Calculated properties

[r²SCAN] Hf3Nb2C5 (space group C2/m), S substituting for C (site 3 of 3), 1 in 15: lattice parameter a = 5.658 Å, b lattice parameter = 3.266 Å, c lattice constant = 13.46 Å, average distance from the dopant site to its 6 nearest neighbors = 2.512 Å, ΔV/V (per-atom volumes) = 3.082 %
[PBEsol] Cu2ZnSnSe4 (space group I-42m), Ni substituting for Cu, 1 in 8: lattice parameter a = 5.644 Å, c lattice constant = 11.37 Å, average distance from the dopant site to its 4 nearest neighbors = 2.308 Å, ΔV/V (per-atom volumes) = -0.478 %
[PBE] TaGeSi (space group P3212): lattice parameter a = 4.908 Å, c lattice constant = 6.705 Å, calculated density = 10.03 g cm⁻³, mean nearest-neighbour distance = 2.634 Å, minimum interatomic distance = 2.624 Å
[PBEsol] BiCrO3 (space group R32): lattice parameter a = 5.607 Å, c lattice constant = 13.93 Å, calculated density = 8.117 g cm⁻³, mean nearest-neighbour distance = 2.068 Å, mean separation ⟨d⟩ between chromium and its 6 closest neighbors = 2.026 Å; vs expt.: BiCrO3 (perovskite, C2/c): density = 8.715 g/cm³ (from unit-cell volume)
[r²SCAN] Co3TaTi2 (space group Cm), niobium substitutional on tantalum (11-fold site), 16.7% Nb: lattice parameter a = 11.31 Å, b lattice parameter = 3.668 Å, c lattice constant = 7.735 Å, average distance from the dopant site to its 11 nearest neighbors = 2.722 Å, ΔV/V (per-atom volumes) = 0.051 %
[PBEsol] AlN4Sc3 (space group Cmmm), carbon substitutional on nitrogen (next to 2 Al and 4 Sc), 12.5% C: lattice parameter a = 6.192 Å, b lattice parameter = 8.859 Å, c lattice constant = 3.119 Å, average distance from the dopant site to its 6 nearest neighbors = 2.210 Å, ΔV/V (per-atom volumes) = 1.538 %
[PBEsol] CdMg2O4Zn (space group Cmmm), fluorine substitutional on oxygen (next to 2 Cd, 2 Mg and 2 Zn), under -2% of biaxial strain in the (110) plane, 6.25% F: lattice parameter a = 6.101 Å, b lattice parameter = 6.423 Å, c lattice constant = 4.314 Å, average distance from the dopant site to its 6 nearest neighbors = 2.289 Å, ΔV/V (per-atom volumes) = 1.527 %
[PBE+D3(BJ)] Sn3ZnO4 (space group I4mm), Sb substituting for Sn (site 1 of 2), 8.33% Sb: lattice parameter a = 5.405 Å, average distance from the dopant site to its 4 nearest neighbors = 2.117 Å
[PBEsol] InBi (space group P4/nmm): lattice parameter a = 4.897 Å, c lattice constant = 4.871 Å, calculated density = 9.206 g cm⁻³, mean nearest-neighbour distance = 3.131 Å, minimum interatomic distance = 3.131 Å; vs expt.: a = 5.01, c = 4.782 Å (300 K, quoted from Kubiak and Janczak)
[PBEsol] O3-NaO2Rh, ruthenium substitutional on rhodium, under +0.75% of biaxial strain in the (0001) plane, 1 in 7: lattice parameter a = 3.145 Å, c lattice constant = 15.13 Å, average distance from the dopant site to its 6 nearest neighbors = 2.064 Å, ΔV/V (per-atom volumes) = 0.028 %
[PBE] CdSe2Zn (space group R3m), gallium substitutional on cadmium, 1 in 7: lattice parameter a = 4.214 Å, c lattice constant = 20.76 Å, average distance from the dopant site to its 4 nearest neighbors = 2.501 Å, ΔV/V (per-atom volumes) = -0.064 %
[r²SCAN] KGeI3 (space group R3m): lattice parameter a = 8.283 Å, c lattice constant = 11.26 Å, calculated density = 3.667 g cm⁻³, mean nearest-neighbour distance = 2.933 Å, mean separation ⟨d⟩ between potassium and its 12 closest neighbors = 4.298 Å
[r²SCAN] low kalsilite (AlKO4Si), nitrogen substitutional on oxygen (2-fold site), 4.17% N: lattice parameter a = 5.155 Å, c lattice constant = 8.834 Å, average distance from the dopant site to its 2 nearest neighbors = 1.760 Å, ΔV/V (per-atom volumes) = 0.753 %
[PBE] ErFe4Y (space group F-43m), lutetium substitutional on erbium, 1 in 4: lattice parameter a = 7.224 Å, average distance from the dopant site to its 16 nearest neighbors = 3.018 Å, ΔV/V (per-atom volumes) = -0.391 %
[PBE] LiNbO3-type FeO3Ti, nickel substitutional on iron, 1 in 8: lattice parameter a = 5.098 Å, c lattice constant = 13.87 Å, average distance from the dopant site to its 6 nearest neighbors = 2.079 Å, ΔV/V (per-atom volumes) = -0.122 %
[r²SCAN] LaMg2Ni (space group Cmcm), palladium substitutional on nickel, 25% Pd: lattice parameter a = 4.298 Å, b lattice parameter = 10.20 Å, c lattice constant = 8.254 Å, average distance from the dopant site to its 9 nearest neighbors = 2.894 Å, ΔV/V (per-atom volumes) = 1.806 %
[PBE] Cu2GaAlS4 (space group I-4), Ge substituting for Al, 1 in 4: lattice parameter a = 5.376 Å, c lattice constant = 10.66 Å, average distance from the dopant site to its 4 nearest neighbors = 2.441 Å, ΔV/V (per-atom volumes) = 1.466 %
[r²SCAN] MoSi2-type HfPd2, gold substitutional on palladium, 1 in 18: lattice parameter a = 3.410 Å, c lattice constant = 8.699 Å, average distance from the dopant site to its 10 nearest neighbors = 2.852 Å, ΔV/V (per-atom volumes) = 0.502 %
[PBE] NbMo (space group Cmmm): lattice parameter a = 3.227 Å, b lattice parameter = 4.598 Å, c lattice constant = 4.525 Å, calculated density = 9.340 g cm⁻³, mean nearest-neighbour distance = 2.779 Å, minimum interatomic distance = 2.779 Å
[PBE+D3(BJ)] BiSbTe3 (space group R3m): lattice parameter a = 4.329 Å, c lattice constant = 30.01 Å
[rev-vdW-DF2] MoSeTe (space group P6_3mc): lattice parameter a = 3.418 Å, c lattice constant = 13.50 Å, calculated density = 7.356 g cm⁻³, mean nearest-neighbour distance = 2.610 Å, average spacing between neighboring layers = 6.748 Å
[PBEsol] RhCo (space group C2/m): lattice parameter a = 9.410 Å, b lattice parameter = 2.622 Å, c lattice constant = 4.461 Å, calculated density = 11.04 g cm⁻³, mean nearest-neighbour distance = 2.529 Å, conventional unit cell angle β = 117.8 deg
[PBEsol] As2CaPd2 (space group I4/mmm): lattice parameter a = 4.288 Å, c lattice constant = 10.13 Å, calculated density = 7.179 g cm⁻³, mean nearest-neighbour distance = 2.639 Å, minimum interatomic distance = 2.452 Å; vs expt.: a = 4.282, c = 10.088 Å (ThCr2Si2-type, collapsed tetragonal, powder XRD)
[PBEsol] zincblende zinc selenide (space group F-43m), copper substitutional on zinc, 1 in 16: lattice parameter a = 5.625 Å, average distance from the dopant site to its 4 nearest neighbors = 2.380 Å, ΔV/V (per-atom volumes) = -0.746 %
[rev-vdW-DF2] Sn3C2Ge (space group P3m1), B substituting for C (site 1 of 4), 8.33% B: lattice parameter a = 3.783 Å, c lattice constant = 19.50 Å, average distance from the dopant site to its 4 nearest neighbors = 2.286 Å, ΔV/V (per-atom volumes) = 0.297 %
[PBEsol] Fe4TbY (space group F-43m), zirconium substitutional on yttrium, 1 in 4: lattice parameter a = 7.069 Å, average distance from the dopant site to its 16 nearest neighbors = 2.932 Å, ΔV/V (per-atom volumes) = -1.055 %
[PBEsol] AsNb2P (space group Pmm2): lattice parameter a = 3.373 Å, b lattice parameter = 3.377 Å, c lattice constant = 11.47 Å, calculated density = 7.411 g cm⁻³, mean nearest-neighbour distance = 2.548 Å, minimum interatomic distance = 2.513 Å
[PBEsol] HfWO5 (space group Pm): lattice parameter a = 3.880 Å, b lattice parameter = 3.783 Å, c lattice constant = 6.550 Å, calculated density = 7.727 g cm⁻³, mean nearest-neighbour distance = 1.889 Å, mean separation ⟨d⟩ between tungsten and its 6 closest neighbors = 1.917 Å
[PBEsol] Ga5InPSb5 (space group Pmm2): lattice parameter a = 4.290 Å, b lattice parameter = 4.296 Å, c lattice constant = 18.21 Å
[PBEsol] Al4CuRh (space group I422): lattice parameter a = 5.990 Å, c lattice constant = 5.007 Å, calculated density = 5.073 g cm⁻³, mean nearest-neighbour distance = 2.544 Å, mean separation ⟨d⟩ between rhodium and its 10 closest neighbors = 2.552 Å
[PBE] NaTl-type LiCd (space group Fd-3m): lattice parameter a = 6.737 Å, calculated density = 5.185 g cm⁻³, mean nearest-neighbour distance = 2.917 Å, minimum interatomic distance = 2.917 Å; vs expt.: a = 6.7 Å (γ cF16)
[PBE+D3(BJ)] SbSe4V (space group P-6m2): lattice parameter a = 3.468 Å, c lattice constant = 12.84 Å